Computed values

Calculations on HfSSe (P2/m, #10) with r2SCAN+D3(BJ) yield an electron effective mass m* of 0.47 m_e.
Calculations on Sn₃ZrLa₂K₂O₁₂ (I4mm, #107) with PBE yield an electron effective mass m* of 0.38 m_e.
Calculations on bismuthinite (Bi₂S₃) with r2SCAN+D3(BJ) yield an electron effective mass m* of 0.40 m_e. Measurements on it find an electron mass of 0.76 m_e (polycrystal, 3.4e+19 carriers per cm³, 295 K).
Calculations on a nanosheet of ThTe₃ (P2₁/m, #11) (number of layers: 2) with rVV10 (remark: doubtful) yield an electron effective mass m* of 0.40 m_e.
Calculations on Mg4Zn2S3Te3 (Cm) with vdW-DF-C09 yield an electron effective mass m* of 0.21 m_e.
Calculations on Ga₂Mg₄Ag₂Se₃S₅ (P1, #1) with mBJ yield an electron effective mass m* of 0.29 m_e.
Calculations on ZnSiO₃ (C2/m, #12) with PBEsol yield an electron effective mass m* of 0.40 m_e.
With PBE, we obtain for HfGe₂Si₃N₈ (Cm, #8) an electron effective mass m* of 0.30 m_e.
With PBEsol, we obtain for Li4ZnCdCl8 (F-43m) an electron effective mass m* of 0.40 m_e.
Calculations on InGaS3 (R3c) with r2SCAN yield an electron effective mass m* of 0.10 m_e.
With LDA, we obtain for CdCaSi₂O₆ (C2/c, #15) an electron effective mass m* of 0.43 m_e.
Calculations on ZnSn₃O₄ (Pmm2, #25) with r2SCAN+D3(BJ) yield an electron effective mass m* of 0.47 m_e.
With r2SCAN+D3(BJ), we obtain for a sheet of Sb3GaSeS3Te2 (Cm) (2 layers) (remark: doubtful: the gap is so narrow that the bands may be inverted) an electron effective mass m* of 0.47 m_e.
Calculations on Al₄InYN₆ (Cm, #8) with PBE yield an electron effective mass m* of 0.30 m_e.
Calculations on Nb₂YLaO₈ (C2, #5) with PBE (remark: doubtful) yield an electron effective mass m* of 1.31 m_e.
With PBE+D3, we obtain for Li2CdGeO4 (C2221) an electron effective mass m* of 0.40 m_e.
With PW91, we obtain for ordered Cs₀.₇₅Rb₀.₂₅H (Pm3̄m, #221) an electron effective mass m* of 0.49 m_e.
With rSCAN, we obtain for Sc8AlInN10 (P4/m) (remark: doubtful) an electron effective mass m* of 0.39 m_e.
With r2SCAN+D3(BJ), we obtain for a nanosheet of alpha-As₂Te₃ (number of layers: 2) an electron effective mass m* of 0.09 m_e.
With GLLB-SC, we obtain for TlSrI3 (Cmcm) an electron effective mass m* of 0.55 m_e.
Calculations on GaCuPCl (R3m, #160) with RPBE yield an electron effective mass m* of 0.18 m_e.
Calculations on InGaAlSb3 (Pm) with r2SCAN yield an electron effective mass m* of 0.04 m_e.
Calculations on VHfTi₂O₈ (Pm, #6) with PBE (remark: doubtful: the gap is so narrow that the bands may be inverted) yield an electron effective mass m* of 1.52 m_e.
Calculations on Al₃ScYN₅ (Cm, #8) with PBEsol yield an electron effective mass m* of 0.42 m_e.